Calculated properties

Ga7AlS8 (space group P3m1), -1% uniaxial strain along [11-20] / r²SCAN+D3(BJ) / volume: 21.4 Å³/atom
Ti2GeO (space group R-3m) / r²SCAN / density: 6.032 g/cm³ / mean distance to the nearest neighbour: 2.291 Å / lattice constant a: 2.887 Å / lattice constant c: 21.09 Å / mean distance from the O site to its 6 nearest neighbours: 2.144 Å
In$_3$AlP$_3$Sb (space group Cm) / SevenNet-l3i5 (machine-learned potential) / elastic Debye temperature: 274.1 K
Sc4Nb4Sn3Ge (space group I4mm) / r²SCAN / volume: 21.0 Å³/atom
GaAl$_3$P$_2$As$_2$ (space group Pmm2), at p = 6 GPa / GGA-PBEsol / lowest optical phonon at the zone centre (negative if imaginary): 67.33 cm⁻¹ / mean lattice thermal conductivity at 300 K: 28.29 W/(m K) / mean lattice thermal conductivity at 300 K with a single isotope of each element: 28.52 W/(m K)
BaSn2O3 (space group C2/c) / r²SCAN / hole mass (harmonic mean over directions): 0.731 m_e
double perovskite Sr$_2$AlTaO$_6$ (space group Fm$\bar{3}$m), at p = 5 GPa / PET-OMAD-S (machine-learned potential) / volume: 11.4 Å³/atom
MgTiPt$_6$ (space group P4/mmm) / PBEsol+DMFT / theoretical band gap: 0.00 eV
Ca$_2$YZn$_3$ (space group P4/mmm) / HISS / theoretical band gap: 0.00 eV
W$_2$NiAl$_3$ (space group R$\bar{3}$m) / HSE06 / density of states within about 0.2 eV of the Fermi level: 0.296 states/eV per atom
MgCdZnTe$_3$ (space group R3m) / HSE06 / volume: 32.7 Å³/atom
RbNaAg$_4$Au$_2$S$_4$ (space group C2/m) / AM05 (remark: doubtful: it includes the strain energy of another functional's geometry) / energy of mixing from RbAg2AuS2 and NaAg2AuS2 in the C2/m structure: 5.135 meV/atom
Zn$_4$Pt$_2$GaSi (space group P$\bar{6}$m2) / r²SCAN+rVV10+SOC / volume: 15.1 Å³/atom
N (space group C2/c), at p = 4 GPa / r²SCAN+D3(BJ) / theoretical smallest direct gap: 7.399 eV [measured: N2 (Pa-3): optical gap = 8.5 eV (film, 6 K, VUV absorption)]
Sc$_6$Au$_4$AlIn (space group I4/mmm) / r²SCAN+rVV10 / volume: 19.7 Å³/atom
BaBeSbH (space group P3m1) / PET-OMat-S (machine-learned potential) / lowest optical phonon at the zone centre (negative if imaginary): 105.3 cm⁻¹
CdGa$_2$SnO$_6$ (space group P$\bar{3}$m1) / HSE06+D3(BJ) / theoretical band gap: 0.79 eV
GeSi$_2$ (space group P$\bar{3}$m1), at p = 1.5 GPa / GLLB-SC / theoretical band gap: 0.90 eV
ZnP$_2$ (space group I4$_1$22) / SCAN (remark: doubtful: it includes the strain energy of another functional's geometry) / formation energy: -0.20 eV/atom [measured: ZnP2 (phase not stated): formation enthalpy = -24.3 kcal/mol (298 K)]
Nb$_2$V$_2$CN$_3$ (space group P3m1) / GGA-PBEsol / formation energy: -0.94 eV/atom
LaPt$_4$Zn (space group F$\bar{4}$3m) / optB88-vdW / volume: 19.0 Å³/atom
MoSTe (space group F-43m) / HSE12 / theoretical band gap: 0.00 eV
WRuCoNi (space group Pmmm), (001)-plane biaxial strain: +2% / r²SCAN / magnetic moment: 0.32 μB/atom
Ru$_3$As$_7$P$_5$ (space group P1) / r²SCAN+D3(BJ)-ATM / formation energy: -0.35 eV/atom
Al$_5$P$_2$As$_2$Sb (space group R3m) / r²SCAN (remark: without LO-TO splitting) / highest zone-center phonon: 454 cm-1
Cd$_6$SeS$_3$Te$_2$ (space group C2) / Stillinger-Weber (force field) / volume: 28.1 Å³/atom
In$_2$Al$_5$P$_3$Bi$_4$ (space group R3m) / GGA-PBEsol / volume: 28.1 Å³/atom
CaLaS$_2$ (space group P4/mmm) / GGA-PBEsol / formation energy: -2.18 eV/atom
Ca2LaNbO6 (space group C2/m) / HISS / theoretical smallest direct gap: 5.446 eV
InGaAs$_2$ (space group P3m1) / r²SCAN0 / theoretical smallest direct gap: 1.227 eV [measured: Ga0.5In0.5As (alloy, F-43m): band gap = 0.72 eV (polycrystal, 300 K, direct, n = 5e16 to 2.5e18 cm-3, photoconductivity)]
hexagonal BN, (0001)-plane biaxial strain: +2.4%, cell clamped out of plane / HSE06+BSE / binding energy of the lowest direct exciton: 0.782 eV / energy of the lowest bright exciton: 5.045 eV / refractive index at 589 nm with excitons: 2.200 [measured: unstrained BN (3-coordinated, P63/mmc): refractive index = 1.952 (at 589 nm, mean over crystal directions); unstrained BN (hexagonal, P63/mmc): exciton binding energy = 130 meV]
1T-HfSe2 (space group P-3m1) / r²SCAN+D3(BJ) / volume: 25.2 Å³/atom